First-principles data

crystal; symmetry; measured; theory; remark; magnetic moment [μB per atom]
FeB; Pnma; FeB (beta-FeB type, Pnma): saturation moment per atom 0.55 μB (4 K, magnetometry); r²SCAN; -; 0.98
Eu₆ClF₁₃; P2₁/m; -; r²SCAN; the magnetic order is undecided; 2.00
WRu₂Ir; Ama2; -; r²SCAN; -; 0.00
MgCdS₂; I-42d; -; r²SCAN; -; 0.00
NbAsO4; Pnma; -; r²SCAN+D4; -; 0.00
AcNiC2; P41; -; r²SCAN; -; 0.00
DyAl₂Si₂; P-3m1; -; r²SCAN+rVV10; 4f moments left out; 0.00
KBiSe2; R-3m; -; r²SCAN; -; 0.00
MoC; I4₁md; -; LDA; -; 0.00
SrPb₂In₂O₈; P2₁/m; -; r²SCAN; -; 0.00
Mn₂Co₄AlSb; I4₁/amd; -; r²SCAN; -; 1.25
MgAl₃₀O₄₅; R3; -; r²SCAN; -; 0.00
BaCu2O4; I41/a; -; HSE06; -; 0.00
BeGeP₂; Pna2₁; -; HSE06; -; 0.00
Y₁₇Zr₂N₂₁; I4/mmm; -; r²SCAN; the magnetic order is undecided; 0.00
Mg₂₃ON₁₅H; P1; -; r²SCANh; -; 0.00